Simulation summary

hexagonal diamond silicon by GW (G0W0@PBE) -> theoretical band gap 0.97 eV [measured: band gap 1.2 eV (4-layer polytype, optical transmission)]
Ga$_2$O$_2$Se (I4/mmm, #139) by DFT-r2SCAN (remark: doubtful: it includes the strain energy of another functional's geometry) -> E$_{form}$ -1.03 eV per atom